First-principles data

crystal; symmetry; system; functional; remark; result; measured
tetragonal Ti12PtIn3; P4/mmm; neutral Pt_In (site 2 of 2), 32-atom cell, from the pure elements; r²SCAN+rVV10; -; ΔE_f -1.30 eV; -
rhombohedral BaPdNiGa; R3m; In_Pd, 1 in 8; optPBE-vdW; -; electronic DOS in a window of about ±0.4 eV centered on the Fermi energy 0.587 states/eV per atom; -
trigonal ordered Si1.5Sn0.5C; P3m1; -; r2SCAN meta-GGA; -; "a-axis length 3.475 Å; unit cell dimension c 17.51 Å"; -
Mg2CdZn3O6; Pm; neutral Mg vacancy (site 1 of 2), 24-atom cell; r2SCAN meta-GGA; -; "theoretical largest E_g near the Fermi energy 1.202 eV; theoretical gap between the highest occupied and lowest unoccupied levels 0.000 eV"; -
monoclinic MgGaAlO4; C2/m; Sn_Ga, 1 in 6; EV93; doubtful: the moment doesn't fit the electron count, so bands are partly filled on this k-mesh; "total spin magnetic moment of the cell 0.775 μ_B; highest spin moment of any atom 0.287 μ_B"; -
TaNi4P2; P42/mnm; (001) surface, 7.0 Å film; r²SCAN+rVV10; -; work function 4.86 eV; -
monoclinic CoTi2S4(0 0 1); C2/m; 5.1 Å film; PBEsol+DMFT; -; "largest persistent d-electron local moment in the paramagnet 0.565 μ_B; largest instantaneous d-electron local moment 1.571 μ_B; m*/m_band 1.421"; -
CaPtAl; P4/nmm; -; MACE-MPA-0 (machine-learned potential); -; V/N 21.3 Å³ per atom; CaPtAl (Pnma): volume = 19.82 Å³/atom (293 K, diffraction)
Ta15W; Pm-3m; Nb substituting for Ta (site 1 of 4), 1 in 30; HSEsol; -; electronic DOS in a window of about ±0.4 eV centered on the Fermi energy 1.018 states/eV per atom; -
TcSi; P213; neutral Tc vacancy, 32-atom cell; r2SCAN meta-GGA; -; "average outward relaxation of the first-neighbor shell around the defect -0.058 Å; largest host-atom relaxation distance 0.246 Å"; -
monoclinic Fe2Pt2Ni5(0 0 1); C2/m; 18.7 Å film; EAM (force field); -; surface energy σ 2.22 J m-2; -
tetragonal Sc4GeSe3; I4/mmm; neutral V_Se (site 1 of 2), 32-atom cell; mBEEF; -; electronic DOS in a window of about ±0.4 eV centered on the Fermi energy 0.418 states/eV per atom; -
trigonal Mg3Y2Au4; P-3m1; -; DFT (PBEsol); -; lowest q = 0 optical phonon frequency ν_opt (minus sign if imaginary) 28.18 1/cm; -
tetragonal Ba2EuNbO6; I4/m; neutral V_O (6-fold site), 30-atom cell; DFT (PBEsol); doubtful: a label or description may not fit the structure that was computed; average outward relaxation of the first-neighbor shell around the defect 0.145 Å; -
orthorhombic La2Pd2ZnSn; Pmc2_1; -; SOGGA; doubtful: it includes the strain energy of another functional's geometry; mixing energy relative to LaPdZn and LaPdSn in the Pnma structure 17.98 meV per atom; -
BaCeN2; P63/mmc; (11-20) surface, 5.5 Å film; DFT (PBEsol); -; ionisation energy 1.89 eV; -